hexagonal SnKSb in P63mc, no. 186, at T = 300 K by r2SCAN+rVV10 => lattice contribution to the thermal conductivity 2.4 W m⁻¹ K⁻¹, phonon thermal conductivity of the isotopically pure crystal 2.4 W m⁻¹ K⁻¹, lattice thermal conductivity at a crystallite size of 100 nm 1.5 W m⁻¹ K⁻¹, lattice thermal diffusivity (D_lat) 2.1 mm²/s, CV 1.12 MJ/(m³ K), anharmonic linewidth/frequency (heat-capacity-weighted, %) 2.2
chalcopyrite zinc tin antimonide, at T = 300 K by r2SCAN+rVV10 => κ_lat (a axis) 12 W m⁻¹ K⁻¹, lattice thermal conductivity along the b axis 12 W m⁻¹ K⁻¹, κL along c 11 W m⁻¹ K⁻¹; vs observed: thermal conductivity 4.1 W/(m K) (polycrystal, 85% dense, 295 K, less the electrons' part, laser flash)
CsSc5S8 in C2/m, at 300 K by r2SCAN => κ_lat (a axis) 2.0 W m⁻¹ K⁻¹, lattice thermal conductivity along the b axis 4.8 W m⁻¹ K⁻¹, κL along c 1.7 W m⁻¹ K⁻¹
Sr2NbN3 in C2/c, at 300 K by r2SCAN => lattice contribution to the thermal conductivity 2.2 W m⁻¹ K⁻¹, phonon thermal conductivity of the isotopically pure crystal 2.2 W m⁻¹ K⁻¹, lattice thermal conductivity at a crystallite size of 100 nm 1.8 W m⁻¹ K⁻¹, lattice thermal diffusivity (D_lat) 1.2 mm²/s, CV 1.90 MJ/(m³ K), anharmonic linewidth/frequency (heat-capacity-weighted, %) 2.7
orthorhombic calcium plumbate in Pbam, no. 55, at T = 300 K by r2SCAN => lattice contribution to the thermal conductivity 7.9 W m⁻¹ K⁻¹, phonon thermal conductivity of the isotopically pure crystal 7.9 W m⁻¹ K⁻¹, lattice thermal conductivity at a crystallite size of 100 nm 5.2 W m⁻¹ K⁻¹, lattice thermal diffusivity (D_lat) 3.2 mm²/s, CV 2.49 MJ/(m³ K), anharmonic linewidth/frequency (heat-capacity-weighted, %) 1.9
tetragonal copper zinc silicon selenide in I-42m, no. 121, at T = 300 K by r2SCAN => κ_lat (a axis) 5.8 W m⁻¹ K⁻¹, lattice thermal conductivity along the b axis 5.8 W m⁻¹ K⁻¹, κL along c 5.2 W m⁻¹ K⁻¹
NiAs-type aluminum phosphide in P63/mmc, no. 194, at T = 600 K by r2SCAN (remark: metallic, and in good metals electrons carry most of the heat; by r2SCAN, their part is 21 W/(m K) at 300 K; the lattice part leaves out scattering by electrons, so may be too high) => κ_lat (a axis) 3.5 W m⁻¹ K⁻¹, lattice thermal conductivity along the b axis 3.5 W m⁻¹ K⁻¹, κL along c 4.8 W m⁻¹ K⁻¹
monoclinic PdGeSe3 in C2/m, no. 12, at T = 600 K by r2SCAN+rVV10 => lattice contribution to the thermal conductivity 3.3 W m⁻¹ K⁻¹, phonon thermal conductivity of the isotopically pure crystal 3.3 W m⁻¹ K⁻¹, lattice thermal conductivity at a crystallite size of 100 nm 2.6 W m⁻¹ K⁻¹, lattice thermal diffusivity (D_lat) 2.0 mm²/s, CV 1.67 MJ/(m³ K), anharmonic linewidth/frequency (heat-capacity-weighted, %) 2.2
InGaAlSb3 in Imm2, at 300 K by r2SCAN+rVV10 => lattice contribution to the thermal conductivity 14 W m⁻¹ K⁻¹, phonon thermal conductivity of the isotopically pure crystal 15 W m⁻¹ K⁻¹, lattice thermal conductivity at a crystallite size of 100 nm 5.6 W m⁻¹ K⁻¹, lattice thermal diffusivity (D_lat) 11 mm²/s, CV 1.28 MJ/(m³ K), anharmonic linewidth/frequency (heat-capacity-weighted, %) 0.57
monoclinic HoKP4O12 in C2/c, no. 15, at T = 300 K by r2SCAN => lattice contribution to the thermal conductivity 1.3 W m⁻¹ K⁻¹, phonon thermal conductivity of the isotopically pure crystal 1.4 W m⁻¹ K⁻¹, lattice thermal conductivity at a crystallite size of 100 nm 1.2 W m⁻¹ K⁻¹, lattice thermal diffusivity (D_lat) 0.65 mm²/s, CV 2.07 MJ/(m³ K), anharmonic linewidth/frequency (heat-capacity-weighted, %) 4.0
AgCu2PS4 in Pmn21, at 300 K by r2SCAN => lattice contribution to the thermal conductivity 1.2 W m⁻¹ K⁻¹, phonon thermal conductivity of the isotopically pure crystal 1.3 W m⁻¹ K⁻¹, lattice thermal conductivity at a crystallite size of 100 nm 0.80 W m⁻¹ K⁻¹, lattice thermal diffusivity (D_lat) 0.62 mm²/s, CV 2.00 MJ/(m³ K), anharmonic linewidth/frequency (heat-capacity-weighted, %) 4.9
monoclinic magnesium sesquicarbide in C2/m, no. 12, at T = 600 K by r2SCAN => lattice contribution to the thermal conductivity 6.7 W m⁻¹ K⁻¹, phonon thermal conductivity of the isotopically pure crystal 6.8 W m⁻¹ K⁻¹, lattice thermal conductivity at a crystallite size of 100 nm 5.5 W m⁻¹ K⁻¹, lattice thermal diffusivity (D_lat) 2.0 mm²/s, CV 3.30 MJ/(m³ K), anharmonic linewidth/frequency (heat-capacity-weighted, %) 4.1
SrAlRuO6 in P312, at 600 K by r2SCAN => lattice contribution to the thermal conductivity 1.8 W m⁻¹ K⁻¹, phonon thermal conductivity of the isotopically pure crystal 1.8 W m⁻¹ K⁻¹, lattice thermal conductivity at a crystallite size of 100 nm 1.7 W m⁻¹ K⁻¹, lattice thermal diffusivity (D_lat) 0.63 mm²/s, CV 2.93 MJ/(m³ K), anharmonic linewidth/frequency (heat-capacity-weighted, %) 6.8
orthorhombic ytterbium orthoaluminate in Pnma, no. 62, at T = 300 K by r2SCAN => κ_lat (a axis) 9.4 W m⁻¹ K⁻¹, lattice thermal conductivity along the b axis 11 W m⁻¹ K⁻¹, κL along c 10 W m⁻¹ K⁻¹
monoclinic Al4BaO7 in C2/c, no. 15, at T = 600 K by r2SCAN => lattice contribution to the thermal conductivity 3.8 W m⁻¹ K⁻¹, phonon thermal conductivity of the isotopically pure crystal 3.9 W m⁻¹ K⁻¹, lattice thermal conductivity at a crystallite size of 100 nm 3.1 W m⁻¹ K⁻¹, lattice thermal diffusivity (D_lat) 1.5 mm²/s, CV 2.65 MJ/(m³ K), anharmonic linewidth/frequency (heat-capacity-weighted, %) 2.6
Yb2Ge2O7 in Fd-3m, at 600 K by r2SCAN => lattice contribution to the thermal conductivity 3.6 W m⁻¹ K⁻¹, phonon thermal conductivity of the isotopically pure crystal 3.6 W m⁻¹ K⁻¹, lattice thermal conductivity at a crystallite size of 100 nm 2.7 W m⁻¹ K⁻¹, lattice thermal diffusivity (D_lat) 1.0 mm²/s, CV 3.53 MJ/(m³ K), anharmonic linewidth/frequency (heat-capacity-weighted, %) 4.3
trigonal BaGeTeO6 in P312, no. 149, at T = 600 K by r2SCAN => κ_lat (a axis) 4.9 W m⁻¹ K⁻¹, lattice thermal conductivity along the b axis 4.9 W m⁻¹ K⁻¹, κL along c 2.3 W m⁻¹ K⁻¹
monoclinic Al2Ga2GeO8 in C2/m, no. 12, at T = 600 K by r2SCAN => lattice contribution to the thermal conductivity 9.8 W m⁻¹ K⁻¹, phonon thermal conductivity of the isotopically pure crystal 9.8 W m⁻¹ K⁻¹, lattice thermal conductivity at a crystallite size of 100 nm 6.9 W m⁻¹ K⁻¹, lattice thermal diffusivity (D_lat) 2.7 mm²/s, CV 3.62 MJ/(m³ K), anharmonic linewidth/frequency (heat-capacity-weighted, %) 2.3
monoclinic Al7BN8 in Cm, no. 8, at T = 600 K by r2SCAN => κ_lat (a axis) 20 W m⁻¹ K⁻¹, lattice thermal conductivity along the b axis 19 W m⁻¹ K⁻¹, κL along c 19 W m⁻¹ K⁻¹
orthorhombic Mn2Ca3O7 in Cmc21, no. 36, at T = 600 K by r2SCAN+U => lattice contribution to the thermal conductivity 2.8 W m⁻¹ K⁻¹, phonon thermal conductivity of the isotopically pure crystal 2.8 W m⁻¹ K⁻¹, lattice thermal conductivity at a crystallite size of 100 nm 2.4 W m⁻¹ K⁻¹, lattice thermal diffusivity (D_lat) 0.80 mm²/s, CV 3.48 MJ/(m³ K), anharmonic linewidth/frequency (heat-capacity-weighted, %) 5.3
Sr4PbI4 in C2/m, at 300 K by r2SCAN+rVV10 => κ_lat (a axis) 0.61 W m⁻¹ K⁻¹, lattice thermal conductivity along the b axis 1.3 W m⁻¹ K⁻¹, κL along c 0.89 W m⁻¹ K⁻¹
rhombohedral RbVS2O8 in R-3, no. 148, at T = 600 K by r2SCAN+U => lattice contribution to the thermal conductivity 1.4 W m⁻¹ K⁻¹, phonon thermal conductivity of the isotopically pure crystal 1.4 W m⁻¹ K⁻¹, lattice thermal conductivity at a crystallite size of 100 nm 1.3 W m⁻¹ K⁻¹, lattice thermal diffusivity (D_lat) 0.54 mm²/s, CV 2.54 MJ/(m³ K), anharmonic linewidth/frequency (heat-capacity-weighted, %) 7.0
monoclinic NbMg2N3 in C2/c, no. 15, at T = 300 K by r2SCAN => κ_lat (a axis) 27 W m⁻¹ K⁻¹, lattice thermal conductivity along the b axis 14 W m⁻¹ K⁻¹, κL along c 27 W m⁻¹ K⁻¹
cubic In6PtSi2O9 in Fm-3m, no. 225, at T = 600 K by r2SCAN => lattice contribution to the thermal conductivity 1.6 W m⁻¹ K⁻¹, phonon thermal conductivity of the isotopically pure crystal 1.6 W m⁻¹ K⁻¹, lattice thermal conductivity at a crystallite size of 100 nm 1.4 W m⁻¹ K⁻¹, lattice thermal diffusivity (D_lat) 0.57 mm²/s, CV 2.79 MJ/(m³ K), anharmonic linewidth/frequency (heat-capacity-weighted, %) 7.9